Calculated properties

MoN$_3$Nb$_2$ (space group P$\bar{6}$m2); rSCAN; D(E) averaged from about 0.4 eV below to about 0.4 eV above E$_F$: 0.345 states/eV per atom
gamma-InSe (space group R3m), +0.5% biaxial strain in the (0001) plane; PBE+D3(BJ); V/N: 30 Å³/atom
HfSe$_{10}$Ti$_4$ (space group P$\bar{3}$m1), (0001)-plane biaxial strain: +1.6%; PBE+D3(BJ); theoretical bandgap: 0.0 eV
antifluorite disodium sulfide (space group Fm$\bar{3}$m), (001)-plane biaxial strain: +1.6%; LDA; V/N: 22 Å³/atom; vs observed: unstrained Na2S (Fm-3m): volume = 23.39 Å³/atom (diffraction)
ZrTiO$_4$ (zirconium titanate) (space group I$\bar{4}$m2); r²SCAN; V/N: 13 Å³/atom
NiSi (nickel monosilicide) (space group Pmmn), (001) biaxial strain, ε$_∥$ = +1.5%, ε$_⊥$ = 0; PET-OMat-S (machine-learned potential); frequency of the lowest Γ-point optical mode (negative values denote imaginary frequencies): 173.0 1/cm
AsGa$_2$Sb (space group P$\bar{4}$m2), same cell size and shape as In$_2$AsSb; PET-OMat-S (machine-learned potential); frequency of the lowest Γ-point optical mode (negative values denote imaginary frequencies): 68.15 1/cm
GeSe, sheet, +4.8% uniaxial strain along a shortest lattice vector; GGA-PBEsol; frequency of the lowest Γ-point optical mode (negative values denote imaginary frequencies): -64.68 1/cm
As$_3$Nb$_4$P (space group Cm); r2SCAN+D3(BJ)-ATM; D(E) averaged from about 0.4 eV below to about 0.4 eV above E$_F$: 0.240 states/eV per atom
BN (boron nitride) (space group P$\bar{6}$m2); LDA; Voigt–Reuss–Hill shear modulus: 97.08 GPa; VRH Young's modulus: 236.5 GPa; vs observed: BN (cubic, F-43m): shear modulus = 405 GPa (polycrystal, 298 K, binderless sintered, grain size 2-12 um); BN (hexagonal, P63/mmc): Young's modulus = 33.8 GPa (ceramic, 298 K, hot-pressed, perpendicular to pressing direction)
Al$_4$As$_3$Sb (space group Amm2), same cell size and shape as Ga$_4$As$_3$Sb; GGA-PBEsol; elastic-constant Debye temperature T$_D$: 348.5 K
NASICON-type O$_{12}$P$_3$RbSn$_2$, +1.6% axial strain in the [0001] direction; r²SCAN; cell parameter a: 8.286 Å; lattice constant c: 24.50 Å; theoretical density: 4.157 g cm⁻³; mean NN distance: 1.664 Å; shortest Sn–neighbor distance in the first coordination shell: 2.030 Å; maximum first-shell bond length around tin: 2.050 Å; vs observed: unstrained O12P3RbSn2 (NASICON type, R-3): a = 8.34, c = 24.007 Å (single crystal, 298 K, single-crystal X-ray diffraction), density = 4.187 g/cm³ (single crystal, 298 K, X-ray density, single-crystal X-ray diffraction)
AlBGa$_2$N$_4$ (space group Pm); MACE-MPA-0 (machine-learned potential); E$_{form}$: -0.7 eV atom⁻¹
bcc vanadium; r²SCAN; bulk modulus K: 200 GPa; vs observed: bulk modulus = 158.9 GPa (X-ray diffraction in a diamond anvil cell)
FePO$_4$ (iron(III) phosphate) (space group Cmcm); revTPSS; magnetic moment per atom: 0.8 μ_B/atom
L10 GaTi; GGA-PBE; V/N: 16 Å³/atom